Ba1 Mg1 O6 Sn2 (P4/mmm) by MACE-MPA-0 (machine-learned potential) => enthalpy of formation -2.0 eV atom⁻¹
Ti4HfCN4 (R3m) by PET-MAD-S 1.6 (machine-learned potential) => enthalpy of formation -1.8 eV atom⁻¹
Mo1 O6 W1 (Pmm2) by PBEsol => enthalpy of formation -2.1 eV atom⁻¹
Ba2 Hg1 Mn1 S4 (P4/mmm) by revPBE (remark: doubtful: it includes the strain energy of another functional's geometry) => enthalpy of formation -1.3 eV atom⁻¹
Ge3 N8 Sn3 (Pm) by PBEsol => enthalpy of formation 0.1 eV atom⁻¹
Ge1 N8 Si4 Ti1 (F-43m) by PET-MAD-S 1.6+D3(BJ) (machine-learned potential) => enthalpy of formation -1.1 eV atom⁻¹
Ag1 Li2 Pb1 (F-43m) by PBEsol => enthalpy of formation -0.3 eV atom⁻¹
tetragonal germanium(IV) oxide, TiO2 (rutile) type input geometry by SCAN => enthalpy of formation -1.9 eV atom⁻¹ [measured: formation enthalpy = -580.1 kJ/mol (298.15 K)]
Ba2 Ca1 Hf3 O9 (P-3m1) by r2SCAN (remark: doubtful) => enthalpy of formation -3.6 eV atom⁻¹
Nb2 P3 Ta1 (P-6m2) by PBE (remark: doubtful) => enthalpy of formation -1.0 eV atom⁻¹
La2 O6 Ru1 Ti1 (P4/mmm) by r2SCAN => enthalpy of formation -2.9 eV atom⁻¹
cubic cadmium monosulfide (F-43m) by LDA => enthalpy of formation -0.7 eV atom⁻¹ [measured: formation enthalpy = -147.6 kJ/mol, or -0.7651 eV/atom (powder, 298 K, oxide melt drop solution calorimetry)]